HSE06 hybrid DFT predicts that a freestanding sheet of HgMgCl4 has a calculated direct gap Eg,dir of 3.709 eV.
GGA-PBEsol predicts that tetragonal TiHf3O8 (No. 121) has a lattice parameter a of 4.999 Å, a c-axis length of 10.32 Å, a crystallographic density Dx of 9.156 g/cm3, a nearest-neighbor distance averaged over all atoms of 1.974 Å, a shortest bond length from O to its first coordination sphere of 1.853 Å and a longest O bond length in the first coordination shell of 2.180 Å.
MS2 predicts that IrHf2NbO8 (Cmm2) (+1.2% uniaxial strain along [100]) has a calculated Eg of 0.59 eV.
DFT-LDA gives trigonal NbSi2C3 (No. 156) (remark: doubtful: it includes the strain energy of another functional's geometry) a heat of formation of 0.02 eV per atom.
GGA-PBE gives hexagonal In6GeS (No. 187) (0.5 GPa) a V/N of 31.3 Å3/atom.
DFT-LDA predicts that hexagonal NbN (No. 186) has a V/N of 12.6 Å3/atom. As measured, NbN (Fm-3m) has a volume of 10.52 Å³/atom (diffraction).
PW91 gives tetragonal HgCd2Br3I3 (No. 119) a calculated Eg of 0.00 eV.
SevenNet-0 (machine-learned potential) predicts that B2 ZrCu (+1.5% equibiaxial strain in (111)) has an E(ε) − E(0) of 3.816 meV per atom and an avg. in-plane stress (+ = tension) of 2.356 GPa.
PBE+D3(BJ) predicts that trigonal Sn4ZrS8Se2 (No. 156) (+0.5% equibiaxial strain in (0001)) has a perpendicular strain ε⊥ along the (0001) normal of -0.402 %.
GGA-PBEsol gives tetragonal CuZrTa (No. 107) a V/N of 16.9 Å3/atom.
optB88-vdW predicts that a freestanding sheet of ScSbSeTe2 (in-plane εxx = εyy = +2.4%) has an E(ε) − E(0) of 8.865 meV per atom and an average in-plane stress σ2D (+ tensile, − compressive) of 1.906 N/m.
CHGNet 0.3.0 (machine-learned potential) predicts that orthorhombic TiSiO4 (No. 65) has a V/N of 9.3 Å3/atom.
r2SCAN meta-GGA predicts that cubic SnW4V4Si3 (No. 215) has a calculated Eg of 0.00 eV.
PET-OMat-S (machine-learned potential) gives Sr2AlTaO6 (P4/mmm) (-0.75% biaxial strain in the (110) plane) an E(ε) − E(0) of 1.459 meV per atom and an avg. in-plane stress (+ = tension) of -2.539 GPa.
MACE-MPA-0 (machine-learned potential) predicts that trigonal Mo3Ti2NbN6 (No. 156) (7.5 GPa) has a V/N of 10.0 Å3/atom.
GGA-PBEsol gives vacancy-ordered double perovskite PtRb2Cl6 a static dielectric constant of 6.4.